Calculated properties

We ran GW (G₀W₀@PBE) on quartz (SiO2) (P3_221, #154) ((11-20) biaxial strain, ε = +1.5%) and found that its calculated band gap is 8.82 eV. In the lab, unstrained SiO2 (hexagonal, P3121) shows a band gap of 8.9 eV (direct).
When YLaLi6Sb4 (P2/m, #10) is calculated with AM05, the calculated band gap is 0.00 eV.
We ran RPBE on NbTaO5 (Pmc2_1, #26) ((010) biaxial strain, ε = +1.5%) and found that its calculated band gap is 2.61 eV.
We ran PW91 on cubic BaPbO3 (Pm-3m) and found that its calculated band gap is 0.00 eV.
We ran DFT-PBEsol on Sb2SeTe2 (C2/m, #12) and found that its calculated band gap is 0.00 eV. Experiment gives Sb2SeTe2 (R-3m) a band gap of 0.34 eV (296 K, optical transmission).
When ScMgKN2 (P-4m2, #115) (uniaxially strained by +2.4% along [001]) is calculated with PBE0+D3(BJ)-ATM, the calculated band gap is 3.11 eV.
When YScInN3 (Imm2) is calculated with DFT-PBE, the calculated band gap is 1.14 eV.
When Sr2CaWO6 (Fm-3m) (at 2 GPa) is calculated with vdW-DF-cx, the calculated band gap is 2.75 eV. As measured, Sr2CaWO6 (double perovskite, P21/c) at ambient pressure has a band gap of 3.51 eV (powder, optical gap quoted from earlier work).